## FeMoO4Br [No. 129]
r2SCAN+U results
highest magnetic moment on any atom: 3.90 μ_B
μ_0M_s: 0.00 T
energy gain of the FM state over the most stable alternative spin configuration: -14 meV per magnetic atom

## LiCoSiO4 [Imma]
DFT-r2SCAN results
net spin moment: 0.0 Bohr magnetons per atom

## CsCo2As2 [No. 139]
DFT-r2SCAN results
mass per unit volume: 6.20 g/cm3
cohesive energy (E_coh): 3.55 eV per atom
total DOS at the Fermi energy: 0.355 per eV per atom

## Ti6PdSb2 [No. 189], pair: Pd Sb
PET-MAD, in a cluster expansion on structures that the potential relaxed and DFT didn't results
order–disorder transition temperature from an MLIP-based cluster expansion: 2338 K
antisite fraction at 1000 K from an MLIP-based cluster expansion: 5.0 %
ordering energy from an MLIP-based cluster expansion: 45 meV per atom

## NaAlSbCl7 [Cc]
DFT-PBE results
mass per unit volume: 2.03 g/cm3
formation energy ΔEcp relative to the most competing phases: 11 meV per atom
cohesive energy (E_coh): 3.11 eV per atom

## CsAu3Se2 [No. 164]
DD-r2SCANH with spin-orbit coupling results
excess of the smallest direct bandgap over the fundamental bandgap at the DD-r2SCANH level: 0.13 eV

## KCoIO6 [No. 40]
r2SCAN+U results
volume per atom: 14 Å³ per atom

## TiMoB4 [P6/mmm], compare: mixture
LDA against the same mixture results
ΔE_LDA vs. competing-phase mixture: 55 meV per atom

## LiSbF6 [R-3]
DFT-HSE06 results
calculated direct gap Eg^dir: 7.79 eV
mass per unit volume: 3.55 g/cm3
formation energy ΔEcp relative to the most competing phases: -154 meV per atom

## Ti3Ta6C7Br2 [No. 156]
DFT-r2SCAN results
volume per atom: 13 Å³ per atom

## Cs2HgTa2O7 [No. 44]
DD-r2SCANH with spin-orbit coupling results
excess of the smallest direct bandgap over the fundamental bandgap at the DD-r2SCANH level: 0.50 eV

## Lu2FeS4 [No. 141]
DFT-r2SCAN results
net spin moment: 0.0 Bohr magnetons per atom

## Sr2MnP2 [No. 72]
DFT-r2SCAN results
net spin moment: 0.0 Bohr magnetons per atom

## KTa(PO4)2 [No. 147]
DFT-r2SCAN results
ΔEf: -2.7 eV per atom

## K2NaIF2 [No. 123]
DFT-r2SCAN results
volume per atom: 23 Å³ per atom

## Sc3CoC4 [No. 71]
DFT-r2SCAN results
bulk modulus B0: 192 GPa

## ramsdellite-type TiO2
DFT-HSE06 results
calculated bandgap energy: 4.1 eV
expt.: TiO2 (phase not stated): band gap = 3.04 eV

## Pu2RuCd [No. 123]
DFT-PBE results
calculated bandgap energy: 0.0 eV

## orthorhombic NaTaO3 [Pnma]
DFT-r2SCAN results
volume per atom: 12 Å³ per atom
expt.: volume = 11.74 Å³/atom (diffraction)

## Cd2SeS [No. 156]
DFT-HSE06 results
calculated direct gap Eg^dir: 1.68 eV
mass per unit volume: 5.12 g/cm3
formation energy ΔEcp relative to the most competing phases: 8 meV per atom

## Lu2ZnHfO6 [No. 4]
r2SCANh results
calculated bandgap energy: 5.0 eV

## WC-type NbN [No. 187]
DFT-r2SCAN results
ΔEf: -1.3 eV per atom
expt.: NbN (phase not stated): formation enthalpy = -237.42 kJ/mol, or -1.2304 eV/atom (298 K)

## Th3C16 [No. 5], non-spin-polarized
r2SCAN+rVV10 results
mass per unit volume: 6.76 g/cm3
cohesive energy (E_coh): 7.63 eV per atom
total DOS at the Fermi energy: 0.276 per eV per atom

## BaCu2P4 [Fddd]
r2SCAN+rVV10 results
mass per unit volume: 4.97 g/cm3
formation energy ΔEcp relative to the most competing phases: -42 meV per atom
cohesive energy (E_coh): 4.12 eV per atom
total DOS at the Fermi energy: 0.11 per eV per atom